formula	space group	case	theory	remark	result	experiment
Ag2NiSn	Pmn21	-2.4% biaxial strain in the (010) plane	PET-OMat-S (machine-learned potential)	-	energy relative to the unstrained structure 3.370 meV per atom; direction-averaged in-plane stress σip (positive for tension) -0.895 GPa	-
TiSi3C4	No. 156	-	DFT-PBE	-	computed lowest direct band-gap energy E_dir 1.425 eV	-
MgLu4Pd2Zn	No. 166	-	MACE-MPA-0 (machine-learned potential)	-	formation energy from the elements -0.55 eV atom⁻¹	-
RbCrSe2O8	No. 164	-	PBE+U	-	formation energy from the elements -1.54 eV atom⁻¹	-
AuInO2	No. 194	-	DFT-PBEsol	-	density 9.731 g/cm3; avg. NN distance rNN 2.072 Å; a 3.314 Å; unit-cell parameter c 12.34 Å; mean distance d_avg of the 2 nearest atoms from the Au site 2.035 Å	-
ScInSi2O7	No. 5	-	HSE03	-	computed band gap 4.96 eV	-
Sr2AlTaO6	No. 123	using the Ba2AlTaO6 cell parameters	MACE-MPA-0 (machine-learned potential)	-	isotropic shear modulus μ (Hill approximation) 83.31 GPa; Young's modulus (Voigt–Reuss–Hill average) 201.9 GPa; stiffness matrix element C11 239.8 GPa; stiffness matrix element C12 67.28 GPa; stiffness matrix element C13 71.40 GPa; stiffness matrix element C33 164.3 GPa	-
GaAl2H9	No. 164	-	DFT-PBE	-	formation energy from the elements 0.10 eV atom⁻¹	-
W3MoSe8	No. 44	(001) plane strained biaxially by +0.5%	PBE+D3(BJ)	-	cell volume per atom 20.0 Å³ per atom	-
PbSnHf2O6	No. 123	-	revPBE	-	computed lowest direct band-gap energy E_dir 2.113 eV	-
ScTaO4	No. 115	-	DFT-PBE	-	cell volume per atom 10.8 Å³ per atom	-
Sr2TiRuO6	P4/mmm	at 3 GPa	hybrid DFT (HSE06)	-	computed band gap 0.00 eV	-
HfPbSiGeO8	No. 44	-	HSE06@PBE	-	computed lowest direct band-gap energy E_dir 2.409 eV	-
NaNbSeS	No. 187	-0.75% uniaxial strain parallel to [0001]	PBE+rVV10L	-	direction-averaged hole mass mh (harmonic mean) 0.663 m₀	-
Ba2TiPbO6	No. 38	(001) plane strained biaxially by +1.5%	LDA+U	-	energy relative to the unstrained structure 5.315 meV per atom; direction-averaged in-plane stress σip (positive for tension) 3.990 GPa	-
Cd4S3Se	No. 8	P = 2 GPa	DFT-PBE	-	longest Se–neighbour distance in the first coordination sphere 2.639 Å; relative volume change -3.531 %	-
Ru2Cu	No. 123	using the Al2Cu cell parameters	DFT-PBE	-	avg. NN distance rNN 2.516 Å; mean distance d_avg of the 4 nearest atoms from the Ru site 2.516 Å	-
TaNbC2	No. 164	using the TaMoC2 cell parameters	DFT (r2SCAN)	without LO-TO splitting	highest Γ-point phonon frequency 637 cm-1	-
In2SeS	No. 8	-	PBE+D3(BJ)	-	density 5.106 g/cm3; avg. NN distance rNN 2.598 Å	-
Mg3CdZn2O6	P3m1	+2% biaxial strain in the (0001) plane	DFT-PBE	-	energy relative to the unstrained structure 4.985 meV per atom; direction-averaged in-plane stress σip (positive for tension) 3.071 GPa	-
Sc3Ga2AlN6	No. 8	(100) plane strained biaxially by -0.8%	DFT-PBE	-	electron effective mass m* 0.33 m₀	-
hcp Ru	-	(11-20) plane strained biaxially by -3.6%	GFN1-xTB (tight binding)	-	cell volume per atom 13.4 Å³ per atom	unstrained Ru (P63/mmc): volume 13.55 Å³/atom (diffraction)
LuTiSO6	No. 149	-	DFT-PBE	-	formation energy from the elements -2.19 eV atom⁻¹	-
BaHfZn2	No. 123	-	DFT-PBEsol	-	lowest Γ-point phonon frequency excluding acoustic modes (imaginary reported as negative) 64.68 cm-1	-
In2GaAs3	No. 119	(001) plane strained biaxially by -2.4%	DFT (LDA)	without LO-TO splitting	highest Γ-point phonon frequency 254 cm-1	-
Hf4SSe7	No. 8	(100) plane strained biaxially by +2.4%	LAK	-	direction-averaged hole mass mh (harmonic mean) 0.473 m₀	-
rutile GeO2	-	+0.8% uniaxial strain parallel to [100]	DFT-PBE	-	direction-averaged hole mass mh (harmonic mean) 1.383 m₀; energy relative to the unstrained structure 0.307 meV per atom; uniaxial stress (tension positive) 1.389 GPa	-
SnSi3C4	No. 215	-1.6% uniaxial strain parallel to [111]	DFT (r2SCAN)	-	electron effective mass m* 0.50 m₀	-
GeSiO3	No. 38	-	DFT (r2SCAN)	doubtful	direction-averaged hole mass mh (harmonic mean) 1.367 m₀	-
CoFe2O4	No. 227	(001) plane strained biaxially by +1%	LAK	-	net magnetization 1.86 μB per atom	unstrained CoFe2O4 (inverse spinel, Fd-3m): saturation moment per atom 0.529 μB (extrapolated to 0 K)
GaAl5Sb3As3	No. 6	-	HSE06@PBE	-	computed lowest direct band-gap energy E_dir 1.189 eV	-
Mn4O5	Cmcm	-	DFT-PBE	not the ground state	density 5.319 g/cm3; avg. NN distance rNN 2.013 Å; a 2.990 Å; unit-cell parameter b 9.948 Å; unit-cell parameter c 12.58 Å; average distance from the Mn site to its first coordination shell 2.127 Å	-